Computed values

silicon(IV) oxide (space group I4/m, No. 87) | DFT-r2SCAN | formation energy -2.8 eV/atom; vs experimental value: SiO2 (phase not stated): formation enthalpy = -910 kJ/mol (298 K)
Mo2RuAl3 (space group P63/mmc) | HSE12s+SOC | computed band gap 0.0 eV
VMoSe4 (space group P-6m2, No. 187) | MACE-MPA-0 (machine-learned potential) (remark: doubtful: it includes the strain energy of another functional's geometry) | formation energy -0.7 eV/atom
InAl2As3 (space group I-4m2, No. 119) | DFT-PBEsol (remark: without LO-TO splitting) | highest zone-center phonon frequency 368 cm-1
Ti2W2CN3 (space group Pmm2, No. 25) | DFT-PBEsol (remark: without LO-TO splitting) | highest zone-center phonon frequency 643 cm-1
RhCu3 (space group Pmm2, No. 25) | DFT-r2SCAN | density 9.993 g/cm³ | mean distance to the nearest neighbour 2.531 Å | lattice constant a 2.707 Å | lattice constant b 4.199 Å | lattice constant c 4.293 Å | mean distance from the Rh site to its 12 nearest neighbours 2.592 Å
Y3O (space group R-3c, No. 167) | DFT-PBEsol | resistivity from phonons at 300 K (in the basal plane) 111.2 μΩ cm | resistivity from phonons at 300 K (along c) 34.02 μΩ cm | electron-phonon coupling constant λ 0.409 | electrons' mean free path at 300 K 2.901 nm
ZrPdIn2 (space group P4/mmm, No. 123) | rev-vdW-DF2 | lowest optical phonon at the zone centre (negative if imaginary) 94.75 cm⁻¹
Cs2NaLiZn2Se4 (space group C222) | DFT-r2SCAN | formation energy -1.2 eV/atom
Ni5AuPd2 (space group Cmmm, No. 65) | vdW-DF-cx (remark: doubtful: it includes the strain energy of another functional's geometry) | energy of mixing from Ni3Pd and Au3Pd in the I4/mmm structure 61.91 meV/atom
AuNi2Zn (space group I-4m2, No. 119), fixed AuCu2Zn cell | PBEsol+DMFT | largest lasting moment of a d shell in the paramagnet 0.347 μB | largest instantaneous moment of a d shell 0.988 μB | mass enhancement of the quasiparticles 2.153
LuAlTa2O8 (space group Cmmm) | rSCAN (remark: doubtful: it includes the strain energy of another functional's geometry) | formation energy -3.3 eV/atom
copper(I) chromite (space group Cmcm, No. 63) | DFT-r2SCAN | formation energy -1.8 eV/atom; vs experimental value: CuCrO2 (delafossite 3R, R-3m): formation enthalpy = -670.8 kJ/mol (powder, 298 K, third-law analysis of literature emf data with measured heat capacity)
Heusler MnCo2Sb | DFT-r2SCAN | formation energy -0.2 eV/atom
GeSi3O8 (space group Pmmm, No. 47) | rev-vdW-DF2 (remark: doubtful: it includes the strain energy of another functional's geometry) | formation energy -2.6 eV/atom
Sb4Se4BrCl3 (space group Cm) | r2SCAN+D3(BJ) | mean electron effective mass 0.31 m_e